IrTl2PO8 (Cmmm) / MACE-MPA-0 (machine-learned potential) / volume per atom 12.5 Å³ per atom
CsInSe<sub>3</sub> (Cc, #9) / HSE / volume per atom 38.0 Å³ per atom
Al10N8AsP (C222) / GGA-PBEsol / volume per atom 12.2 Å³ per atom
Y<sub>2</sub>Ga<sub>2</sub>Ge<sub>2</sub>N (I4/mmm, #139) / GGA-PBEsol / volume per atom 18.4 Å³ per atom
CuIn5 (P4/mmm), -3% biaxial strain in the (100) plane / GGA-PBEsol / volume per atom 22.1 Å³ per atom
Zr<sub>3</sub>W<sub>2</sub> (I4/mmm, #139) / HSE / volume per atom 20.0 Å³ per atom
hcp Mg (P63/mmc), +1% biaxial strain in the (0001) plane / GGA-PBEsol (remark: doubtful: the k-mesh, or the interpolation on it, may be too coarse) / volume per atom 22.7 Å³ per atom; vs expt.: unstrained Mg (P63/mmc): volume = 23.79 Å³/atom (diffraction)
scrutinyite (PbO<sub>2</sub>), uniaxial [100] strain of -0.8% / MACE-MPA-0 (machine-learned potential) / volume per atom 14.4 Å³ per atom; vs expt.: unstrained PbO2 (Pbcn): volume = 13.49 Å³/atom (diffraction)
RbNbCl<sub>6</sub> (C2/m, #12) / HSE / volume per atom 31.3 Å³ per atom
TaW<sub>3</sub>Se<sub>8</sub> (P-6m2, #187) / GFN1-xTB (tight binding) / volume per atom 18.7 Å³ per atom
ZrSeTe (C2/m, #12), uniaxial [010] strain of -0.8% / rev-vdW-DF2 / volume per atom 27.6 Å³ per atom
C<sub>5</sub>H<sub>4</sub>N<sub>2</sub>Se<sub>2</sub> (P2<sub>1</sub>/m, #11), ε<sub>biax</sub> = -1% in the (010) plane / PET-MAD-S 1.6+D3(BJ) (machine-learned potential) / volume per atom 11.6 Å³ per atom
Ca4PSe2Cl (I4/mmm) / HSE / volume per atom 25.7 Å³ per atom
TiMn<sub>2</sub>Fe<sub>5</sub> (I4/mmm, #139) / r²SCAN (remark: doubtful: it relaxed to a cell whose proportions differ from the given one's by over 8%) / volume per atom 13.1 Å³ per atom
Sm<sub>2</sub>MnIr<sub>2</sub> (C2/m, #12) / GGA-PBEsol / volume per atom 20.1 Å³ per atom
Y<sub>3</sub>TaO<sub>7</sub> (Cmcm, #63) / MACE-MPA-0 (machine-learned potential) / volume per atom 13.6 Å³ per atom; vs expt.: Y3TaO7 (C2221): volume = 13.17 Å³/atom (diffraction)
C<sub>28</sub>H<sub>20</sub>F<sub>4</sub>N<sub>6</sub> (P2<sub>1</sub>/m, #11), at p = 3 GPa / optPBE-vdW (remark: doubtful: the cell isn't fully relaxed) / volume per atom 8.9 Å³ per atom; vs expt.: C28H20F4N6 (P21/m) at ambient pressure: volume = 10.30 Å³/atom (200 K, diffraction)
PdCu (R-3m, #166), at p = 6 GPa / PET-OMat-S (machine-learned potential) / volume per atom 13.2 Å³ per atom; vs expt.: PdCu (Pm-3m) at ambient pressure: volume = 13.34 Å³/atom (diffraction)
C<sub>2</sub>MgN<sub>2</sub>Se<sub>2</sub> (P2<sub>1</sub>/c, #14), at p = 1.5 GPa / HSE06+D3 / volume per atom 18.2 Å³ per atom
CoSi<sub>2</sub> (C2/m, #12) / OFR2 / volume per atom 12.4 Å³ per atom; vs expt.: CoSi2 (Fm-3m): volume = 12.87 Å³/atom (diffraction)
CoSn2 (I4/mcm), +0.8% biaxial strain in the (100) plane / GGA-PBEsol / volume per atom 17.9 Å³ per atom; vs expt.: unstrained CoSn2 (I4/mcm): volume = 18.42 Å³/atom (diffraction)
LaF3 (P63/m) / GGA-PBEsol / volume per atom 16.2 Å³ per atom; vs expt.: LaF3 (P-3c1): volume = 13.74 Å³/atom (diffraction)
Al5Ga3P6Sb2 (Cm) / PET-OMAD-S (machine-learned potential) / volume per atom 22.2 Å³ per atom
In<sub>4</sub>NP<sub>3</sub> (Pmm2, #25) / BEEF-vdW / volume per atom 23.8 Å³ per atom
CaIn<sub>2</sub>BaCl<sub>6</sub> (R3, #146) / AM05 / volume per atom 33.8 Å³ per atom
PbO (Amm2) / PET-OMAD-S (machine-learned potential) / volume per atom 23.5 Å³ per atom; vs expt.: PbO (P4/nmm): volume = 19.83 Å³/atom (295 K, diffraction)
HfRuGe (P-6m2, #187) / MS-B86bl / volume per atom 16.4 Å³ per atom
CaAuBi (P63mc) / MS-PBEl / volume per atom 26.3 Å³ per atom; vs expt.: CaAuBi (F-43m): volume = 26.80 Å³/atom (diffraction)
Pb4SnSTe4 (I4/mmm), -2.4% uniaxial strain along [001] / PET-OMAD-S (machine-learned potential) / volume per atom 31.0 Å³ per atom
HgZn<sub>3</sub>STe<sub>3</sub> (R3m, #160) / Stillinger-Weber (force field) / volume per atom 27.1 Å³ per atom
ZrTa<sub>3</sub>C<sub>4</sub> (Pm-3m, #221) / GGA-PBEsol / volume per atom 11.3 Å³ per atom
SrCaFe<sub>2</sub>O<sub>4</sub> (I4/mmm, #139) / r²SCAN / volume per atom 12.9 Å³ per atom